| Crystal | Space group | Theory | Elastic stiffness constant C33 [GPa] | Elastic stiffness constant C44 [GPa] | Elastic stiffness constant C66 [GPa] | lab value |
|---|---|---|---|---|---|---|
| magnesite (MgCO3) | R-3c | AM05 | 141 | 51.4 | 86.1 | C33 = 156 GPa (magnesite), C44 = 54.8 GPa (magnesite, 298 K), C66 = 93 GPa (Brillouin scattering) |